Simulation summary

cesium yttrium zinc selenide (CsYZnSe3) (Cmcm, No. 63)
functional: MS2
unit-cell parameter a: 4.140 Å
unit-cell edge length b: 16.064 Å
cell length c: 10.919 Å
experiment: a = 4.141, b = 15.815, c = 10.928 Å (153 K, diffraction, on the paper's own axes)

demicheleite-(Br) (BiSBr)
functional: PBE
remark: it relaxed far from the starting structure
unit-cell parameter a: 8.181 Å
unit-cell edge length b: 4.067 Å
cell length c: 11.574 Å
experiment: a = 8.155, b = 4.064, c = 9.86 Å (powder X-ray diffraction, on the paper's own axes)

fluorite-type SrCl2
functional: PBE0
unit-cell parameter a: 7.003 Å
experiment: a = 6.977 Å (fluorite type)

PbCrO4 (P21/c)
functional: PBE
unit-cell parameter a: 6.912 Å
unit-cell edge length b: 7.632 Å
cell length c: 8.840 Å
angle between the a and c axes: 126.56 °
experiment: b = 7.438 Å (single crystal, single-crystal X-ray diffraction, on the paper's own axes)

K2Si2O5 (Cc, No. 9)
functional: MS2
unit-cell parameter a: 16.482 Å
unit-cell edge length b: 11.251 Å
cell length c: 9.964 Å
angle between the a and c axes: 116.29 °

iron aluminum silicide (Fe3Al2Si4) (Cmcm, No. 63)
functional: HSE06+D3
unit-cell parameter a: 3.553 Å
unit-cell edge length b: 11.936 Å
cell length c: 9.819 Å
experiment: a = 3.669, b = 12.385, c = 10.147 Å (293 K, diffraction, on the paper's own axes)

CuHg(SeO3)2 (P21/c, No. 14)
functional: revPBE
remark: it relaxed far from the starting structure
unit-cell parameter a: 8.271 Å
unit-cell edge length b: 14.453 Å
cell length c: 8.285 Å
angle between the a and c axes: 103.52 °

cesium mercury sulfide (Cs2Hg6S7) (P42nm, No. 102)
functional: r²SCAN
unit-cell parameter a: 14.144 Å
cell length c: 4.209 Å
experiment: a = 13.958, c = 4.159 Å (tetragonal)

NaNO2 (Imm2)
functional: r2SCANh
unit-cell parameter a: 3.484 Å
unit-cell edge length b: 5.372 Å
cell length c: 5.506 Å
experiment: a = 3.665, b = 5.358, c = 5.67 Å (diffraction, on the paper's own axes)

famatinite-type Cu3SbSe4
functional: PBE
unit-cell parameter a: 5.730 Å
cell length c: 11.398 Å
experiment: a = 5.654 Å

6H-B phase of Ba3NiSb2O9
functional: r2SCAN+D4
unit-cell parameter a: 5.783 Å
cell length c: 14.310 Å
experiment: a = 5.837, c = 14.392 Å (diffraction)

PrNi5 (P6/mmm)
functional: B3LYP
unit-cell parameter a: 5.010 Å
cell length c: 4.089 Å
experiment: a = 4.957, c = 3.976 Å (CaCu5 type)

lanthanum silver antimonide (LaAgSb2) (P4/nmm, No. 129)
functional: revPBE+D3
unit-cell parameter a: 4.362 Å
cell length c: 10.543 Å
experiment: a = 4.394, c = 10.868 Å (tetragonal layered, single crystal, 240 K, single-crystal X-ray diffraction)

NaIn(TeO3)2 (Pbca, No. 61)
functional: BLYP
unit-cell parameter a: 8.612 Å
unit-cell edge length b: 14.133 Å
cell length c: 10.898 Å
experiment: a = 8.265, b = 13.568, c = 10.673 Å (298 K, diffraction, on the paper's own axes)

lutetium oxide (Lu2O3) (Ia-3, No. 206)
functional: optB88-vdW
unit-cell parameter a: 10.419 Å
experiment: a = 10.391 Å

zirconium boride (ZrB12) (Fm-3m, No. 225)
functional: r2SCAN+D3
unit-cell parameter a: 7.367 Å
experiment: a = 7.412 Å (powder X-ray diffraction)

quartz-type GaAsO4
functional: vdW-DF3-opt2
unit-cell parameter a: 4.973 Å
cell length c: 11.494 Å
experiment: a = 4.997, c = 11.386 Å (experimental value quoted from Cambon et al.)

BSb (F-43m)
functional: SCAN
unit-cell parameter a: 5.248 Å

MgS (F-43m)
functional: PBE0
unit-cell parameter a: 5.663 Å
experiment: a = 5.62 Å (zincblende)

cesium thulium cadmium telluride (CsTmCdTe3) (Cmcm, No. 63)
functional: PBE
unit-cell parameter a: 4.514 Å
unit-cell edge length b: 17.369 Å
cell length c: 11.811 Å
experiment: a = 4.457, b = 16.824, c = 11.696 Å (293 K, diffraction, on the paper's own axes)

osmium oxide (OsO4) (C2/c, No. 15)
functional: MS2
unit-cell parameter a: 9.597 Å
unit-cell edge length b: 4.622 Å
cell length c: 8.761 Å
angle between the a and c axes: 116.45 °

akimotoite (MgSiO3) (R-3, No. 148)
functional: r2SCANh
unit-cell parameter a: 4.717 Å
cell length c: 13.525 Å
experiment: a = 4.728, c = 13.559 Å (ilmenite type)

lead tantalum selenide (PbTaSe2) (P-6m2, No. 187)
functional: SCAN
unit-cell parameter a: 3.450 Å
cell length c: 9.396 Å
experiment: a = 3.447, c = 9.353 Å (295 K, powder X-ray diffraction)

orthorhombic ZnSb (Pbca, No. 61)
functional: PBE+D3
unit-cell parameter a: 6.173 Å
unit-cell edge length b: 7.686 Å
cell length c: 8.062 Å
experiment: a = 6.205, b = 7.746, c = 8.103 Å (orthorhombic ZnSb, 300 K, powder XRD, on the paper's own axes)